| formula | space group | system | functional | remark | result | experimental value |
|---|---|---|---|---|---|---|
| alpha-Co2SiO4 | - | - | r²SCANh | - | formation energy -2.13 eV per atom | formation enthalpy -353 kcal/mol (single crystal, 298 K) |
| RbTiO(AsO4) | Pna21 | - | BLYP | of the electrons alone, at long wavelengths | refractive index n 1.93; birefringence δ 0.0863 | refractive index 1.8041 (single crystal, at 1064 nm, least principal value, 293 K), size of the birefringence 0.0782 (at 1064 nm) |
| ReO3-type ScF3 | - | - | PBEsol | - | rigidity modulus μ of the isotropic aggregate 42.9 GPa; isotropic Young's modulus 112 GPa; ν (polycrystalline) 0.307; C11 253 GPa; C12 18.3 GPa; C13 18.3 GPa | - |
| schafarzikite (FeSb2O4) | - | - | PBE0 | - | computed E_gap 2.80 eV | - |
| Mg2Pb | Fm-3m | - | r²SCANh | - | atomic volume 26.3 Å^3/atom | volume 26.38 Å³/atom (293 K, diffraction) |
| chalcopyrite AgAlSe2 | - | - | revPBE+D3 | - | formation energy -0.50 eV per atom | - |
| monoclinic TaCl4 | #12 | - | PBEsol | - | cell parameter a 12.378 Å; length of lattice vector c 8.501 Å; unit cell parameter beta 130.78 ° | a = 11.898, b = 6.775, c = 8.145 Å (diffraction cell quoted from ICSD 402406, on the paper's own axes) |
| monoclinic Na2IrO3 | #12 | - | rVV10 | - | cell parameter a 5.549 Å; b-axis lattice constant 9.576 Å; length of lattice vector c 5.598 Å; unit cell parameter beta 109.65 ° | a = 5.427, b = 9.395, c = 5.614 Å (monoclinic honeycomb, single crystal, x-ray diffraction, on the paper's own axes) |
| FeI2 | P-3m1 | - | r²SCAN0 | - | cell parameter a 4.084 Å; length of lattice vector c 7.080 Å | a = 4.04, c = 6.74 Å (CdI2 type) |
| cubic GdB6 | #221 | - | vdW-DF3-opt2 | - | formation energy -0.47 eV per atom | - |
| rhombohedral Tl3AsSe3 | #160 | - | revTPSS | - | formation energy -0.31 eV per atom | - |
| monoclinic KAsSe2 | #9 | - | vdW-DF-cx | - | computed E_gap 1.44 eV | - |
| monoclinic KLuW2O8 | #15 | - | PBE+D3 | the highest of several in any direction | LO phonon frequency at Γ 916 cm-1 | - |
| orthorhombic Cr3B4 | #71 | - | vdW-DF3-opt2 | - | atomic volume 7.9 Å^3/atom | volume 8.20 Å³/atom (diffraction) |
| NbBr5 | P-1 | on the r2SCAN+rVV10 structure | G₀W₀@r²SCAN | - | computed E_gap 2.97 eV | NbBr5 (phase not stated): band gap 2.0 eV |
| tetragonal CeRu2Si2 | #139 | - | vdW-DF2 | - | cell parameter a 4.317 Å; length of lattice vector c 9.995 Å | a = 4.19, c = 9.78 Å |
| cubic Laves phase LaAl2 | - | - | vdW-DF2 | - | formation energy -0.49 eV per atom | formation enthalpy -150.62 kJ/mol (298 K) |
| karrooite (MgTi2O5) | Cmcm | on the r2SCAN structure | AFQMC | in a supercell of 16 atoms, carried to the infinite crystal by the RPA | atomic volume 11.3 Å^3/atom | volume 11.37 Å³/atom (diffraction) |
| antifluorite Mg2Ge | - | - | r²SCANh | - | computed E_gap 0.76 eV | band gap 0.54 eV (antifluorite, 298 K) |
| spinel Si3N4 | - | - | LAK | - | formation energy -0.98 eV per atom | formation enthalpy -776 kJ/mol (powder, oxide melt drop solution calorimetry) |
| weissbergite (TlSbS2) | - | - | BEEF-vdW | - | formation energy -0.39 eV per atom | - |
| rock-salt MnO | Fm-3m | - | r²SCAN+rVV10 | - | zone-center transverse-optic mode frequency ω_TO 245 cm-1 | zone-centre TO phonon 262 cm⁻¹ (infrared reflectivity oscillator fit) |
| NaCl-type YbTe | - | - | PBEsol | - | atomic volume 29.1 Å^3/atom | volume 32.31 Å³/atom (diffraction) |
| monoclinic CoP2 | #14 | - | MS2 | - | formation energy -0.51 eV per atom | - |